Simulation summary

- Nb6PbSn in Pm-3: PBE volume 19.1 Å³ per atom
- berlinite-type GaPO4, +0.75% (0001) biaxial strain: PBE volume 13.7 Å³ per atom [lab value: unstrained GaPO4 (P3121): volume = 12.74 Å³/atom (293 K, diffraction)]
- Ti4ZrN5 in Immm: PET-MAD-S 1.6 (machine-learned potential) volume 10.1 Å³ per atom
- WMo in Pmm2: PET-OMAD-S (machine-learned potential) volume 15.5 Å³ per atom
- ZrTi3O8 in Cm, at 10 GPa: r²SCAN volume 12.0 Å³ per atom
- CuFeSeTe in Pmm2: rev-vdW-DF2 volume 21.5 Å³ per atom
- Ni in Fm-3m: r²SCAN volume 10.5 Å³ per atom [lab value: volume = 10.94 Å³/atom (293 K, diffraction)]
- PtCu2 in Fm-3m: PW91 volume 16.4 Å³ per atom
- NiInSn in Cm: PBEsol volume 19.4 Å³ per atom
- TaPt2Te6 in C2/m: rev-vdW-DF2 volume 26.7 Å³ per atom
- wurtzite HgSe: LDA volume 27.6 Å³ per atom [lab value: HgSe (F-43m): volume = 27.98 Å³/atom (diffraction)]
- Sr2HfTiO6 in P4/mmm, +0.5% uniaxial strain along [100]: r²SCAN volume 12.9 Å³ per atom